Simulation summary

When chalcopyrite BeSiP2 is calculated with evGW0@r2SCAN, the calculated band gap is 2.00 eV. We ran HSEsol on monoclinic Ba2InSn3 intermetallic (Cm, no. 8) and found that its average volume per atom is 32.5 A^3/atom. When orthorhombic Mo (molybdenum) (Ibam, no. 72) is calculated with EAM (force field) (remark: doubtful: it relaxed to a cell whose proportions differ from the given one's by over 8%), the average volume per atom is 16.9 A^3/atom. Experimentally, Mo (Im-3m) has a volume of 15.58 Å³/atom (diffraction). When tetragonal CaAg2Ge2 (calcium silver germanide) (I4/mmm, no. 139) (using the CaNi2Ge2 cell parameters) is calculated with r²SCAN, the electrical resistivity at 300 K is 6.6 μΩ·cm. When cubic Be3MgTe4 (beryllium magnesium telluride) (P-43m, no. 215) is calculated with PET-OMAD-S (machine-learned potential) (remark: without LO-TO splitting), the highest-frequency Γ mode without LO–TO splitting is 485 1/cm. When trigonal Co3Ag2Ru3 intermetallic (P3m1, no. 156) is calculated with PET-OMat-S (machine-learned potential) (remark: not the ground state), the average volume per atom is 13.7 A^3/atom. When chalcopyrite BeGeN2 is calculated with PBEsol, the Debye temperature from elastic constants is 850.9 K. We ran SevenNet-0 (machine-learned potential) on monoclinic Hg1 Na2 S2 Se2 Sn1 (C2, no. 5) and found that its bulk modulus K is 27 GPa.